r²SCAN+D3(BJ) run on HfPtVS6 [P-31c, No. 163] finished: calculated band gap = 0.00 eV
PET-OMat-S (machine-learned potential) run on Hf3SnC4 [Pm] finished: atomic volume = 14.1 A^3/atom
optPBE-vdW run on BaRhSO6 [P312, No. 149] finished: magnetic moment per atom = 0.11 μ_B/atom
SCAN+rVV10 run on Ba5Ga6 [P-6m2, No. 187] finished: ΔE_f = -0.48 eV/atom
r²SCAN+D3(BJ) run on AsFCl2 [Cm] (remark: doubtful: it relaxed to a cell whose proportions differ from the given one's by over 8%) finished: conduction-band effective mass = 1.11 m₀
MACE-MPA-0 (machine-learned potential) run on NbMoSn2S8 [C2/m, No. 12] finished: ΔE_f = -0.55 eV/atom
DFT (r2SCAN) run on CaBF5 [Pmn21, No. 31] finished: energy at which optical absorption first reaches 10 per micrometre = 9.216 eV, R(589 nm) = 3.275 %, n(589 nm) = 1.442, optical extinction coefficient at a wavelength of 589 nm = 0.000, n(193 nm) = 1.526, optical extinction coefficient at a wavelength of 193 nm = 0.000
BEEF-vdW run on AcMnTeO6 [P-31m] (remark: not the ground state) finished: magnetic moment per atom = 0.33 μ_B/atom
HSEsol run on Cu8Ga [I4/mmm, No. 139] finished: calculated band gap = 0.00 eV
DFT (r2SCAN) run on Cr2Br7Cl [Cm], on the lattice of Mo2Br7Cl finished: largest atomic spin magnetic moment = 2.809 μB
hybrid DFT (HSE06) run on Ti2W3Ni [C2, No. 5], at 6 gigapascals finished: atomic volume = 15.0 A^3/atom
GFN1-xTB (tight binding) run on ordered In0.25Ga0.75N [R3m, No. 160] finished: atomic volume = 13.9 A^3/atom
mBEEF run on Y4Zn3Ga [R-3m, No. 166] (remark: doubtful: it includes the strain energy of another functional's geometry) finished: ΔE_f = -0.48 eV/atom
PET-MAD-S 1.6 (machine-learned potential) run on Al6P3AsSb2 [P3m1, No. 156] finished: bulk modulus K = 66 GPa
DFT (r2SCAN) run on In4NAs3 [P3m1, No. 156] finished: bulk modulus K = 65 GPa
rSCAN run on pyrite-type silicon(IV) oxide finished: calculated band gap = 5.27 eV; vs measured: SiO2 (amorphous, fused silica): band gap = 9.0 eV (298 K)
LAK run on hexagonal tungsten monocarbide, uniaxial strain ε = -1.5% along [11-20] finished: density of electronic states g(E) within roughly 0.2 eV on either side of the Fermi level = 0.113 states/eV per atom
DFT-PBEsol run on tetragonal thallium monosulfide [I4/mcm, No. 140] finished: calculated band gap = 0.25 eV; vs measured: band gap = 0.94 eV (thermal gap from electrical transport)
HSE06+D3(BJ) run on C3H6N8O6 [P-1, No. 2], at 1 gigapascals (remark: without LO-TO splitting) finished: ω_max(Γ) = 3653 1/cm
AM05 run on Y2PdZn [P4/mmm, No. 123] finished: ΔE_f = -0.60 eV/atom
hybrid DFT (HSE06) run on FrRb2TaTe4 [P-42c, No. 112], P222 configuration, 33% heteroatomic pairs finished: theoretical density = 4.786 g/cm3, ⟨d_NN⟩ = 3.027 Å, unit cell dimension a = 9.193 Å, unit cell dimension c = 8.911 Å
r²SCANh run on Cd3MnS3Se [Amm2, No. 38] finished: largest atomic spin magnetic moment = 4.453 μB, median energy of optical transitions = 6.702 eV
TPSSh run on Fr2KAlCl6 [Fm-3m, No. 225] finished: calculated band gap = 5.75 eV
DFT-PBEsol run on Sc2YAlO6 [R-3, No. 148] finished: ΔE_f = -3.40 eV/atom